When In2Ge2O7 (C2/m) is measured, the band gap is 4.43 eV. HSE06@PBE gives thortveitite-type In2Ge2O7 (C2/m) a calculated lowest direct bandgap of 3.405 eV.
When unstrained CdS (P63mc) is measured, the band gap is 2.42 eV (bulk). DFT (PBE) predicts that wurtzite CdS ((0001) biaxial strain, ε = -0.75%) has a calculated lowest direct bandgap of 1.065 eV.
Measurements on BiSbSe2Te (alloy, R-3m) find a band gap of 0.26 eV (5 K, onset of infrared transmittance). B3LYP gives BiSbSe2Te (R3m) a calculated lowest direct bandgap of 1.000 eV.
PBE0@PBE predicts that BaHgF4 (R-3m, rhombohedral) (pressure: 8 GPa) has a calculated lowest direct bandgap of 5.423 eV.
GW (G0W0 from PBE) gives YScO3 (P3m1) a calculated lowest direct bandgap of 5.939 eV.
HSE06@PBE predicts that Cs4WTeO6 (P3, trigonal) has a calculated lowest direct bandgap of 3.418 eV.
DFT (PBE) gives Sr2PbHfO6 (Pmm2, orthorhombic) a calculated lowest direct bandgap of 1.207 eV.
DFT-LDA gives ScGaN2 (Cm, monoclinic) ((001) biaxial strain, ε = -1.5%) a calculated lowest direct bandgap of 2.022 eV.
HSE06@PBE gives GeSiN2O (Cm, monoclinic) (uniaxial [001] strain of -1.2%) a calculated lowest direct bandgap of 5.192 eV.
GW (G0W0 from PBE) gives BaCl2 (P-3m1) a calculated lowest direct bandgap of 7.306 eV.
HSEsol gives Cd2SSe (Cm, monoclinic) a calculated lowest direct bandgap of 1.599 eV.
HSE06@PBE predicts that Li2TaNbO6 (R3) has a calculated lowest direct bandgap of 5.515 eV.
DFT (PBEsol) gives ZnLu2O4 (I4/mmm, tetragonal) a calculated lowest direct bandgap of 2.761 eV.
WC gives a 2D form of TiZr2S4Se2 a calculated lowest direct bandgap of 0.401 eV.
HSE06@PBE predicts that Li2Sr2CTe (Pmn21, orthorhombic) (uniaxial [100] strain of +1.6%) has a calculated lowest direct bandgap of 1.238 eV.
GLLB-SC predicts that HfSnO4 (Cmmm, orthorhombic) has a calculated lowest direct bandgap of 4.885 eV.
HSE06@PBE predicts that Cs2SnI6 (Fm-3m, cubic) (uniaxial [111] strain of -1.5%) has a calculated lowest direct bandgap of 0.933 eV.
PBE+D3 gives Na4LiF5 (R-3m, rhombohedral) (uniaxial [0001] strain of +1%) a calculated lowest direct bandgap of 6.483 eV.
HSE06 hybrid DFT predicts that a sheet of WMoO4 has a calculated lowest direct bandgap of 2.514 eV.
HSE06@PBE predicts that GeSn2N4 (P21/m, monoclinic) (pressure: 5 GPa) has a calculated lowest direct bandgap of 2.068 eV.
HSE03 predicts that SnGeSi2O8 (Cmmm, orthorhombic) ((001) biaxial strain, ε = +0.8%) has a calculated lowest direct bandgap of 3.647 eV.
As measured, PdS (P42/m) has a band gap of 1.6 eV (approximate, n-type). HSE03 predicts that vysotskite (PdS) (pressure: 12 GPa) has a calculated lowest direct bandgap of 0.947 eV.
In experiments on Al0.75Ga0.25N (alloy, wurtzite, P63mc), the band gap is 5.25 eV (film, 300 K, deep-UV photoluminescence). GW (G0W0 from PBEsol) gives GaAl3N4 (P3m1, trigonal) (lattice fixed to that of InAl3N4) a calculated lowest direct bandgap of 3.806 eV.
DFT (PBE) predicts that GeSi5 (P3m1) has a calculated lowest direct bandgap of 1.356 eV.
DFT (PBE) gives a 2D form of PtPdS4 (in-plane ε_xx = ε_yy = -1.5%) a calculated lowest direct bandgap of 1.353 eV.
When BN (hexagonal (h-BN), P63/mmc) is measured, the smallest direct gap is 6.4 eV (film, 300 K, photocurrent spectroscopy). HSE06@PBE gives BN (Fmm2, orthorhombic) ((010) plane strained biaxially by -3.6%, remaining dimensions unchanged) a calculated lowest direct bandgap of 6.207 eV.
HSE06 hybrid DFT predicts that InGa2AlAs4 (Cm, monoclinic) (uniaxial [001] strain of +0.75%) has a calculated lowest direct bandgap of 1.487 eV.
HSE06 hybrid DFT predicts that Ge3Si (R3m, rhombohedral) has a calculated lowest direct bandgap of 0.902 eV.
When ScNbO4 (monoclinic wolframite-type, P2/c) is measured, the band gap is 4.8 eV (powder, UV-vis diffuse reflectance). GW (G0W0 from PBE) gives ScNbO4 (P-4m2, tetragonal) a calculated lowest direct bandgap of 3.190 eV.
WC predicts that Ga5AlP6 (R3, rhombohedral) has a calculated lowest direct bandgap of 1.441 eV.
HSE06@PBE predicts that MgCdSn2P4 (I-4, tetragonal) ((001) biaxial strain, ε = +1%) has a calculated lowest direct bandgap of 1.547 eV.
rSCAN predicts that Al5BN3P3 (Cm, monoclinic) (pressure: 3 GPa) has a calculated lowest direct bandgap of 0.563 eV.